Simulation summary

Crystal, Space group, System, Method, Remark, Result, lab value
MoWTa, P3m1, -, DFT-PBE, -, ΔEf -0.10 eV/atom, -
Sn2MgO3, P2_1/m, -, DFT-PBE, -, shortest interatomic distance 1.990 Å, -
MoPt2-type Ni2V (001) surface, -, 18.8-Å-thick slab, DFT-PBEsol, -, workfunction 5.01 eV, -
zinc-blende GaBi, F-43m, "(110) surface, 6.7 Å film", vdW-DF-cx, -, specific surface energy 0.49 J/m², -
hcp Li, P63/mmc, "(0001) surface, 7.6 Å film", rSCAN, -, specific surface energy 0.50 J/m², -
4H-SnS2, -, "isolated sheet, 2L", PBE+D3(BJ), -, cleavage energy Ecl 0.33 J/m², -
AlAs, Cmc2_1, -, GFN1-xTB (tight binding), -, cell volume per atom 21.7 Å³/atom, AlAs (F-43m): volume = 22.67 Å³/atom (diffraction)
ordered GaTe0.5Se0.5, P-3m1, "isolated sheet, 1L", r²SCAN+D3(BJ), doubtful: it includes the strain energy of another functional's geometry, ΔEf -0.47 eV/atom, -
HgCs2GeCl6, Amm2, "neutral mercury self-interstitial, vs. pure elements, 30 atoms/cell", DFT-PBE, doubtful: it includes the strain energy of another functional's geometry, defect formation energy 1.74 eV, -
ordered In0.5Ga1.5O3, Cm, "neutral oxygen vacancy (site 2 of 6), vs. pure elements, 30 atoms/cell", DFT-PBE, -, defect formation energy 3.90 eV, -
CaH4CdO4, P2/m, -, SevenNet-0+D3(BJ) (machine-learned potential), -, cell volume per atom 10.3 Å³/atom, -
ordered Mg0.8Zn0.2O, R-3m, "silver on the zinc site, site fraction 1/4", DFT-PBEsol, -, substitution energy 3.73 eV, -
In5P4Sb, I-4m2, -, DFT-PBEsol, -, lattice parameter a 4.251 Å; unit-cell edge length c 29.97 Å, -
ordered Cd0.5Hg0.5Se0.5Te0.5 (11-20) surface, R3m, 8.9-Å-thick slab, PBE+D3, doubtful: it includes the strain energy of another functional's geometry, specific surface energy 0.29 J/m², -
Pb2La3Ca3, R-3m, -, DFT-PBEsol, -, ΔEf -0.38 eV/atom, -
PbEuTe2, R-3m, "neutral lead-on-europium antisite, vs. pure elements, 28 atoms/cell", DFT-PBE, -, defect formation energy 2.49 eV, -
HfWN2, P-6m2, "(11-20) surface, 7.3 Å film", DFT-PBE, doubtful: it includes the strain energy of another functional's geometry, specific surface energy 2.43 J/m², -
ordered Mg0.5Zn0.5O (100) surface, Pmn2_1, 8.3-Å-thick slab, DFT-PBE, -, conduction band minimum below the vacuum level 3.63 eV, -
Hf2PbSi3N8, C2, -, DFT-PBEsol, doubtful: the cell and its end members may not have kept one structure, mixing energy relative to Pb3Si3N8 and Hf3Si3N8 in the C2 structure 22.34 meV/atom, -
WZ InP (10-10) surface, -, 3.6-Å-thick slab, DFT-PBE, -, ionization energy 5.30 eV, InP (phase not stated): ionisation energy = 5.69 eV (photothreshold)
La2Ti2SiO9, C2/m, "neutral O vacancy (site 7 of 7), 28-atom cell, from the pure elements", DFT-PBEsol, -, defect formation energy 5.87 eV, -
α-PbO2-type GeO2 (010) surface, Pbcn, 10.8-Å-thick slab, DFT-PBEsol, -, conduction band minimum below the vacuum level 6.51 eV, -
GeS, -, isolated sheet, DFT (LDA), -, conduction band minimum below the vacuum level 3.54 eV, -
zinc-blende ZnS, F-43m, "(110) surface, 5.8 Å film", HSE06@PBE, -, ionization energy 6.87 eV, "ionisation energy = 7.5 eV ((110) face, photoemission)"